Computed values

We ran rev-vdW-DF2 on trigonal Ga2S2Se (space group P-3m1) (in the Al2S2Se lattice) and found that its average DOS within approximately ±0.2 eV of the Fermi level is 0.459 states/eV per atom.
We ran rev-vdW-DF2 on hexagonal boron nitride and found that its unit-cell parameter a is 2.511 Å, its c lattice constant is 6.565 Å, its theoretical density is 2.299 g cm⁻³ and its mean nearest-neighbor separation is 1.450 Å. In experiments on it, a = 2.504, c = 6.66 Å (h-BN, 298 K, X-ray structural analysis) and the density is 2.29 g/cm³ (hexagonal, specific gravity, displacement).
When cubic perovskite lead metagermanate (uniaxially strained by +1% along [001]) is calculated with DFT-HSE06, the theoretical E_gap is 0.84 eV. In the lab, PbGeO3 (phase not stated) shows an optical gap of 3.94 eV (powder, nanostructure, flower-like microstructures of nanorods 100-300 nm wide, optical absorption edge).
When HfSi4C5 (space group P3m1) is calculated with GFN1-xTB (tight binding), the incompressibility is 171 GPa.
When monoclinic ordered Cd0.5Zn0.5O (space group Cm) (+2% (001) biaxial strain) is calculated with PET-MAD-S 1.6 (machine-learned potential), the strain energy Es is 2.063 meV/atom and the mean in-plane stress σ∥ (positive = tensile) is 1.157 GPa.
When trigonal ordered Si0.5Sn0.5 (space group P-3m1) is calculated with MACE-MPA-0 (machine-learned potential), the E_f is 0.15 eV atom⁻¹.
We ran rSCAN on sillimanite (Al2SiO5) (space group Pnma) (remark: doubtful: it includes the strain energy of another functional's geometry) and found that its E_f is -3.17 eV atom⁻¹. When Al2SiO5 (Pnma) is measured, the formation enthalpy is -2587.8 kJ/mol, or -3.3525 eV/atom (sillimanite, 298 K).
We ran DFT-r2SCAN on orthorhombic Na2NiF4 (space group Pbam) and found that its net magnetization is 0.29 μ_B/atom.
We ran PET-OMat-S (machine-learned potential) on orthorhombic TiAlB4 (space group Pmmm) and found that its volume is 8.5 Å³ per atom.
When cubic TaAs (tantalum arsenide) (space group F-43m) is calculated with WC, the volume is 23.6 Å³ per atom.
When CaHgBi (space group F-43m) is calculated with PBE+D3, the average DOS within approximately ±0.2 eV of the Fermi level is 0.684 states/eV per atom and the average electron speed at the Fermi level is 4.776 10⁵ m/s.
When cubic diamond (carbon) (P = 6 GPa) is calculated with DFT-PBE, the reciprocal of the direction-averaged inverse hole effective mass is 0.344 m_0. As measured, C (diamond, Fd-3m) at ambient pressure has a hole mass of 0.75 m_e (Hall effective mass).
When MgZnSSe (space group P3m1) is calculated with DFT-r2SCAN, the volume is 22.7 Å³ per atom.
We ran DFT-PBEsol on Ag6Cu6Sn3Sb (space group Pmm2) (-1.5% biaxial strain in the (001) plane) and found that its unit-cell parameter a is 4.444 Å, its cell length b is 5.696 Å, its c lattice constant is 10.22 Å, its theoretical density is 9.672 g cm⁻³, its mean nearest-neighbor separation is 2.738 Å and its min. Ag–1NN distance is 2.688 Å.
We ran WC on orthorhombic CsPbClI2 (space group Pmmm) (P = 4 GPa) and found that its conduction-band effective mass is 0.27 m_0.
We ran revPBE on α′-Ag3In (space group Pm-3m) (remark: doubtful) and found that its average DOS within approximately ±0.2 eV of the Fermi level is 0.323 states/eV per atom.
When trigonal ordered MoS1.75Se0.25 (space group P3m1) (-0.5% (0001) biaxial strain) is calculated with PBE+D3(BJ), the reciprocal of the direction-averaged inverse hole effective mass is 1.008 m_0, the strain energy Es is 0.882 meV/atom and the mean in-plane stress σ∥ (positive = tensile) is -1.395 GPa.
We ran MACE-MPA-0 (machine-learned potential) on rhombohedral ScBiAl2O6 (space group R3) and found that its VRH shear modulus G is 86.04 GPa, its modulus of elasticity (Hill average) is 216.3 GPa, its elastic tensor component C11 is 320.6 GPa, its elastic tensor component C12 is 135.0 GPa, its elastic tensor component C13 is 66.18 GPa and its elastic tensor component C33 is 211.4 GPa.
We ran DFT-PBE on a sheet of SnSe2 (tin diselenide) (in the SnS2 lattice) and found that its electron affinity (EA) is 5.09 eV.
When EuO (space group Fm-3m) is calculated with LAK, the net magnetization is 3.50 μ_B/atom. In experiments on it, the saturation moment per atom is 3.4 μB (rock-salt).
When Au (space group Fm-3m) (+1.6% biaxial strain in the (001) plane, other dimensions held) is calculated with DFT-PBEsol, the mean nearest-neighbor separation is 2.908 Å, the min. Au–1NN distance is 2.908 Å and the longest center-to-vertex distance in the Au coordination polyhedron is 2.931 Å.
When a sheet of MoSeTe is calculated with DFT-PBEsol (remark: doubtful), the electron affinity (EA) is 4.06 eV.
When tetragonal CaPbSn2O6 (space group P4/mmm) is calculated with DFT-PBEsol, the conduction-band effective mass is 0.24 m_0.
We ran DFT-HSE06 on tetragonal ordered Sr0.5Ca0.5RuO3 (space group I-42m) and found that its max. atomic spin moment ms is 1.447 μB.
We ran GFN1-xTB (tight binding) on orthorhombic ordered Zr0.25Ti0.75O2 (space group C222) (uniaxially strained by +1.5% along [010]) (remark: doubtful) and found that its conduction-band effective mass is 1.27 m_0.
When a sheet of Ta3SnSe8 (in the Ti3SnSe8 lattice) is calculated with DFT (LDA), the theoretical E_gap is 0.00 eV.
We ran PW91 on tetragonal Mn6AuGaC2 (space group P4/mmm) (+0.5% (100) biaxial strain) (remark: doubtful: it includes the strain energy of another functional's geometry) and found that its strain energy Es is 0.039 meV/atom.
We ran r2SCAN+rVV10 on trigonal AlBNAs (space group P3m1) and found that its average DOS within approximately ±0.2 eV of the Fermi level is 0.108 states/eV per atom.
When L12 Cu3Au (space group Pm-3m) is calculated with DFT-PBEsol, the volume is 12.8 Å³ per atom. In experiments on it, the volume is 13.08 Å³/atom (diffraction).
When cubic CsRbZrCl6 (space group F-43m) (uniaxially strained by +0.8% along [110]) is calculated with DFT-PBE, the strain energy Es is 0.009 meV/atom and the uniaxial stress (+ tensile, − compressive) is 0.090 GPa.
We ran GLLB-SC on CdHgZn2Te4 (space group Cm) and found that its conduction-band effective mass is 0.05 m_0.
We ran rVV10 on FePt2 (space group P-3m1) and found that its E_f is -0.13 eV atom⁻¹.